Pb3SnS4 [Amm2] (biaxial ε_∥ = -0.8%, (001) plane) was studied in rVV10, where its calculated E_g^dir equals 0.867 eV.
Within PBEsol, Ga4AlAs3N2 [C2] is found to have a formation energy per atom of -0.35 eV atom⁻¹.
CsLi2SbBr6 [R-3] was studied in PBEsol, where its lowest Γ-point phonon frequency excluding acoustic modes (imaginary reported as negative) equals 31.88 cm⁻¹, its mean high-frequency relative permittivity equals 3.443, its orientationally averaged refractive index in the long-wavelength limit equals 1.856 and its optical birefringence (extraordinary minus ordinary) equals -0.237.
Within MACE-MPA-0 (machine-learned potential), Cd2Si2P3Sb [C2] is found to have a formation energy per atom of -0.13 eV atom⁻¹.
Mg2WCu3 [P4/mmm] was studied in HSE06, where its calculated bandgap equals 0.00 eV.
hafnium(IV) selenide (HfSe2) [Pnma] was studied in HISS (remark: without LO-TO splitting), where its top zone-centre optical mode equals 229 cm⁻¹.
Within r²SCAN, SrTaN2 [R-3m] is found to have a formation energy per atom of -1.21 eV atom⁻¹.
When MgBaSi (P4/nmm) is measured, the volume is 27.88 Å³/atom (diffraction). MgBaSi [P4/nmm] was studied in AM05, where its mean atomic volume equals 28.7 Å^3/atom.